Calculated properties

## cubic BAs [F-43m]
r2SCAN+D3(BJ) results
computed band gap: 1.38 eV
experiment: band gap 1.83 eV (zincblende, single crystal, UV-Vis transmission)

## phenacite-type germanium nitride, (0001)-oriented surface, 7.7-Å-thick slab
GGA-PBE results
computed band gap: 0.84 eV

## cubic perovskite sodium antimonate
GGA-PBE results
computed band gap: 0.00 eV
experiment: NaSbO3 (ilmenite, R-3): band gap 3.6 eV

## Sn2Ge2CSi7 [Cm]
r²SCAN results
computed band gap: 0.00 eV

## alpha-gallium oxide [#167]
HSE06@PBE results
computed band gap: 4.45 eV
experiment: band gap 5.1 eV (α, corundum)

## CdI2-type hafnium diselenide, atomically thin sheet, 4 monolayers
PBE+D3(BJ) results
computed band gap: 0.35 eV
experiment: bulk HfSe2 (P-3m1): band gap 1.0 eV (295 K, scanning tunnelling spectroscopy)

## FeNiP4 [#10], (110)-oriented surface, 5.0-Å-thick slab
r²SCAN results
remark: doubtful
computed band gap: 0.00 eV

## CuPt-ordered Ga2PAs [R3m], (11-20) surface, 5.9 Å film
HSEsol results
computed band gap: 0.80 eV
experiment: bulk Ga2PAs (alloy, F-43m): band gap 2.0 eV (300 K)

## delta-GaSe [P63mc], sheet, 3 layers
DFT-LDA results
computed band gap: 1.19 eV
experiment: GaSe (P63mc): band gap 2.3 eV (film, 3 layers, 77 K, scanning tunnelling spectroscopy)

## wurtzite zinc telluride [#186], (10-10)-oriented surface, 3.8-Å-thick slab
PBE0@PBE results
computed band gap: 3.66 eV
experiment: ZnTe (P63mc): band gap 2.3 eV (nanostructure, micro-photoluminescence of single nanowires at room temperature)

## MgS2 [R-3m], (11-20) surface, 15.9 Å film
r2SCAN+D4 results
computed band gap: 1.40 eV

## InGa2AlO6 [Cm]
r2SCAN+D4 results
computed band gap: 3.03 eV

## zirconia [#29], (100)-oriented surface, 13.3-Å-thick slab
HSE06@PBE results
computed band gap: 5.50 eV
experiment: ZrO2 (phase not stated): band gap 5.8 eV (gate oxide)

## LaSi2TaO8 [I-4m2], (100) surface, 6.9 Å film
GGA-PBE results
computed band gap: 3.08 eV

## lanthanum dicarbide, thin (001)-oriented layer, thickness ~13 Å, B replacing the outermost C atoms
GGA-PBE results
computed band gap: 0.00 eV

## PbGe [#216]
DFT-LDA results
computed band gap: 0.00 eV

## magnesium oxide, (110)-oriented surface, 7.5-Å-thick slab
revTPSS results
computed band gap: 2.06 eV
experiment: bulk MgO (Fm-3m): band gap 7.8 eV

## thallium iodide, atomically thin sheet
HSE results
computed band gap: 3.48 eV

## PbSbAsO6 [P312], (11-20) surface, 5.2 Å film
HSE06@PBE results
computed band gap: 4.40 eV

## HZO [#59], (100)-oriented surface, 5.4-Å-thick slab
HSE06@PBE results
computed band gap: 4.32 eV

## alpha-quartz silica, (0001)-oriented surface, 9.2-Å-thick slab
GGA-PBE results
computed band gap: 3.60 eV
experiment: bulk SiO2 (quartz, P3121): band gap 9.0 eV (approximate)

## Cd3HgS2Se2 [#8], (010)-oriented surface, 6.5-Å-thick slab
PBE+D3 results
computed band gap: 1.61 eV

## Na3Li3Sb2 [#156]
PBE+D3 results
computed band gap: 0.91 eV

## KAuS [#63], (100)-oriented surface, 12.5-Å-thick slab
WC results
computed band gap: 2.00 eV

## rock-salt CsF [Fm-3m], (110) surface, 8.4 Å film
GGA-PBEsol results
computed band gap: 4.48 eV
experiment: bulk CsF (rocksalt, Fm-3m): band gap 9.9 eV

## Ga5As2Sb3 [Imm2]
HSEsol results
computed band gap: 0.53 eV

## CdO [P42/mnm], (100) surface, 6.1 Å film
GGA-PBEsol results
computed band gap: 0.51 eV
experiment: bulk CdO (Fm-3m): band gap 0.84 eV (100 K, thermoreflectance)

## GeSiO4 [#31], (100)-oriented surface, 4.2-Å-thick slab
GGA-PBE results
computed band gap: 0.34 eV

## TiVO4 [Pc]
r²SCAN results
computed band gap: 0.00 eV

## Sn5SeTe4 [#166], (11-20)-oriented surface, 4.4-Å-thick slab
r²SCAN results
computed band gap: 1.04 eV

## rock-salt aluminum nitride, (001)-oriented surface, 12.2-Å-thick slab
HSE results
computed band gap: 4.32 eV
experiment: bulk AlN (wurtzite, P63mc): band gap 6.2 eV (300 K, direct)

## rhombohedral germanium selenide, atomically thin sheet, 3 monolayers
HSE results
remark: doubtful: the step to a band edge, which was taken from another method's bands, may not hold here
computed band gap: 0.00 eV
experiment: GeSe (Pnma): band gap 1.26 eV (nanostructure, 4 layers, diffuse reflectance)